DFT results

## matlockite (PbFCl) (P4/nmm), -1.5% biaxial strain in the (001) plane
HSE results
calculated min. direct gap: 4.649 eV
experiment: unstrained PbFCl (P4/nmm): band gap = 5.2 eV (single crystal, reflection spectroscopy)

## orthorhombic BaPbTi2O6 (barium lead titanium oxide) (Pmm2), (001)-plane biaxial strain: -1.5%
GGA-PBEsol results
cell volume per atom: 13 Å³/atom

## monoclinic W-Mo compound WMo3 (P2/m), under uniaxial strain of +4.5% in the [100] direction
GGA-PBEsol results
DOS within ~0.2 eV of EF: 0.587 states/eV per atom
average Fermi velocity: 6.727 10⁵ m/s
energy relative to the unstrained structure: 26.96 meV atom⁻¹
uniaxial stress (tension positive): 12.48 GPa

## orthorhombic SrTiO3 (strontium titanium oxide) (Amm2), (010)-plane biaxial strain: -1%
GGA-PBE results
cell parameter a: 3.891 Å
b-axis length: 5.621 Å
c-axis lattice parameter: 5.555 Å
mass per unit volume: 5.015 g/cm^3
⟨dNN⟩: 2.061 Å
shortest Sr–neighbor distance in the first coordination shell: 2.673 Å
experiment: unstrained SrTiO3 (Pm-3m): density = 5.12 g/cm³ (293 K)

## tetragonal Ge2C (I4/mmm)
rev-vdW-DF2 results
enthalpy of formation: 1.3 eV/atom

## cubic Mg3CdO4 (magnesium cadmium oxide) (Pm-3m), (110)-plane biaxial strain: +2%
GGA-PBEsol results
mass per unit volume: 4.744 g/cm^3
⟨dNN⟩: 2.207 Å
shortest O–neighbor distance in the first coordination shell: 2.207 Å
d_max from O to its first coordination shell: 2.242 Å
lattice strain Δd/d0 of the (110) planes: -1.220 %

## 3R-GaSe
MS2 results
calculated min. direct gap: 1.251 eV
experiment: band gap = 2.0 eV

## monoclinic GaAl3B2As6 (Cm), (001)-plane biaxial strain: -1%
rSCAN results
direction-averaged hole mass mh (harmonic mean): 0.245 mₑ

## cubic MnSe2 (manganese selenide) (Fd-3m), at the lattice parameters of MnS2
HSE results
maximum local spin moment: 3.434 Bohr magnetons
experiment: unstrained MnSe2 (cubic, Pa-3): ordered moment = 5 μB (for Mn, 4.2 K)

## HfVS4 (hafnium vanadium sulfide), 2D slab, uniaxially strained in-plane by -1.6%, normal to a shortest lattice vector
GGA-PBE results
transverse in-plane strain ε_trans: 0.300 %

## rhombohedral MoSTe (R3m)
r²SCAN+rVV10 results
cell volume per atom: 21 Å³/atom

## BaTiPCl (R3m)
GGA-PBE results
average Fermi velocity: 1.554 10⁵ m/s

## rhombohedral Fe-Sn compound Fe3Sn2 (R-3m)
SCAN results
remark: doubtful: it includes the strain energy of another functional's geometry
enthalpy of formation: 0.0 eV/atom

## orthorhombic Ba2SrTi3O9 (barium strontium titanium oxide) (Cmmm)
GGA-PBEsol results
remark: doubtful
direction-averaged hole mass mh (harmonic mean): 1.132 mₑ

## rhombohedral Ti3HfCN3 (R3m), (0001)-plane biaxial strain: +4.5%
optB88-vdW results
DOS within ~0.2 eV of EF: 0.392 states/eV per atom

## HfTiN2 (P4/mmm), -1% biaxial strain in the (001) plane
GGA-PBEsol results
remark: without LO-TO splitting
maximum zone-center phonon frequency (no LO-TO splitting): 604 cm-1

## tetragonal TiWO5 (titanium tungsten oxide) (I4mm), at 3 gigapascals
GGA-PBE results
cell parameter a: 5.152 Å
mass per unit volume: 4.275 g/cm^3
⟨dNN⟩: 1.844 Å
mean Ti-site bond distance (CN = 5): 1.885 Å

## hcp Mg, hexagonal close-packed starting structure
GGA-PBEsol results
mass per unit volume: 1.794 g/cm^3
⟨dNN⟩: 3.158 Å
cell parameter a: 3.180 Å
c-axis lattice parameter: 5.138 Å
shortest distance between magnesium and a neighbouring atom: 3.158 Å
experiment: density = 1.74 g/cm³ (cast), a = 3.21, c = 5.21 Å (cph)

## NaCl-type HoBi
GGA-PBE results
DOS within ~0.2 eV of EF: 8.900 states/eV per atom
average Fermi velocity: 0.339 10⁵ m/s
spin polarization near EF: -96.10 %
maximum local spin moment: 3.631 Bohr magnetons
experiment: ordered moment = 10.3 μB (for Ho, give or take 0.6, at a low temperature, by neutron diffraction, on a single crystal)

## monoclinic Li2Ga2Se3S (Cm), (001)-plane biaxial strain: -1%
PET-MAD-S 1.6 (machine-learned potential) results
cell volume per atom: 22 Å³/atom

## tetragonal Ga4P2AsSb (P-42m)
GFN1-xTB (tight binding) results
compression modulus: 63 GPa

## cubic Cs2SnI6 (cesium tin iodide) (Fm-3m)
GGA-PBE results
remark: without LO-TO splitting
maximum zone-center phonon frequency (no LO-TO splitting): 150 cm-1

## tetragonal HgZn2SeTe2 (I-4m2)
PBEsol+D3(BJ) results
lowest optical phonon frequency at Γ (imaginary shown as negative): 16.73 cm-1

## monoclinic BiSbTe3 (P21/m)
HSE results
calculated VBM–CBM gap: 0.4 eV